DFT (PBEsol) gives ordered Ga0.25Al0.75N in Pm, No. 6 an atomic volume of 10.7 A^3/atom.
DFT (PBE) gives Ca2SbTaO6 in I4/m (at 6 GPa) an a-axis lattice constant of 5.680 angstrom, a unit cell dimension c of 8.296 angstrom, a density of 5.942 g/cm3, a nearest-neighbor distance averaged over all atoms of 2.097 angstrom, a minimum first-shell coordination distance d_min of Ta of 1.968 angstrom and a largest Ta–ligand distance in the first coordination shell of 1.989 angstrom.
DFT (PBEsol) predicts that Sr2RuFeO6 in P4/mmm has a net magnetic moment μ of 0.44 μB per atom.
HSE06@PBE predicts that cubic perovskite BiAlO3 in Pm-3m, No. 221 (initial space group R-3m) has a computed energy gap of 3.02 eV.
DFT (PBEsol) predicts that Al6O in R-3m, No. 166 has an atomic volume of 21.5 A^3/atom.
PBE0@PBE predicts that Cd2ZnS2Se in I-4m2, No. 119 (+1% (001) biaxial strain) has a computed energy gap of 2.73 eV.
SevenNet-l3i5 (machine-learned potential) predicts that HgZnTe2 in P3m1 has a heat of formation of -0.30 eV atom⁻¹.
DFT (PBE) gives TiNbN2 in P4/mmm, No. 123 ([110] axis strained by +1%, remaining dimensions unchanged) a nearest-neighbor distance averaged over all atoms of 2.167 angstrom, a minimum first-shell coordination distance d_min of Ti of 2.167 angstrom and a largest Ti–ligand distance in the first coordination shell of 2.192 angstrom.
DFT (PBEsol) gives ordered CdS0.5Te0.5 in P3m1, No. 156 (+1.5% (0001) biaxial strain) (remark: doubtful: the gap is so narrow that the bands may be crossed or inverted) a computed energy gap of 0.08 eV.
PBE+D3(BJ) gives VPtS2Se2 in Pm, No. 6 (fixed SnPtS2Se2 cell) a nearest-neighbor distance averaged over all atoms of 2.442 angstrom and an avg. NN distance at the V site (6 neighbors) of 2.503 angstrom.
PBE+rVV10L gives MoN in I4/mmm an atomic volume of 11.7 A^3/atom. Experiment gives MoN (P63mc) a volume of 10.01 Å³/atom (diffraction).
HSE06@PBE predicts that Hf2ZrO6 in I4/mmm, No. 139 (at 4 GPa) has a computed lowest direct bandgap of 5.553 eV.
DFT (r2SCAN) predicts that Fe2CoPd2 in I4mm has an electronic density of states near the Fermi level (within about 0.2 eV) of 0.581 states/eV per atom, a degree of spin polarisation around E_F of -61.51 % and a largest single-site spin moment (m_max) of 3.341 Bohr magnetons.
DFT (PBE) predicts that BaCa2PbO in P4/mmm, No. 123 ((100) biaxial strain, ε_∥ = +1%, ε_⊥ = 0) has a minimum optical phonon frequency ω_min at the Γ point (imaginary modes negative) of 37.60 cm⁻¹.
DFT (PBE) predicts that Ta2W2Mo in I4mm, No. 107 (+2% (001) biaxial strain) has an electronic density of states near the Fermi level (within about 0.2 eV) of 0.542 states/eV per atom, a strain energy of 18.05 meV atom⁻¹ and an average in-plane stress (tensile positive) of 8.570 GPa.
DFT (PBE) gives OsSbS in P21/c, No. 14 a computed energy gap of 1.17 eV. In experiments on it, the band gap is 1.2 eV (thermal gap, from data above 700 K, resistivity vs temperature).
MACE-MPA-0 (machine-learned potential) predicts that Na6Te5O in P31m, No. 157 has a G_H of 5.59 GPa, a Young's modulus (Voigt–Reuss–Hill average) of 15.33 GPa, a polycrystalline Poisson's ratio ν (Hill average) of 0.370, a longitudinal sound velocity v_l (polycrystalline) of 2.798 km/s, a S-wave velocity of the polycrystalline material of 1.271 km/s and an elastic Debye temperature θ_D of 134.9 K.
DFT (r2SCAN) predicts that a two-dimensional (2D) nanosheet of W3S4Se2 (biaxially strained in plane by +2.4%) has a harmonic mean of the directional hole effective masses of 1.543 m0, a strain energy of 18.07 meV atom⁻¹ and an average in-plane stress σ_2D (+ tensile, − compressive) of 3.907 N/m.
PET-OMat-S (machine-learned potential) predicts that HfO2 (hafnium oxide) in P42/nmc, No. 137 ([001] axis strained by +1%, remaining dimensions unchanged) has a strain energy of 0.947 meV atom⁻¹ and a σ_uniaxial (tensile > 0) of 2.598 GPa.
hybrid DFT (HSE06) predicts that a two-dimensional (2D) nanosheet of BiSb3S6 has an electron affinity χ of 4.90 eV.
PET-OMat-S (machine-learned potential) gives a two-dimensional (2D) nanosheet of TaWTe4 (biaxially strained in plane by -2%) a strain energy of 7.867 meV atom⁻¹ and an average in-plane stress σ_2D (+ tensile, − compressive) of -1.810 N/m.
DFT (PBE) predicts that TaVO4 in Cmmm (spins alternating (001) planes) (remark: doubtful) has an electronic density of states near the Fermi level (within about 0.4 eV) of 0.648 states/eV per atom.
HSE06@PBE predicts that Ca4PSbO in I4mm, No. 107 has a computed lowest direct bandgap of 2.184 eV.
GW (G0W0 from PBEsol) gives Hf2N2S in Immm, No. 71 a computed energy gap of 2.99 eV.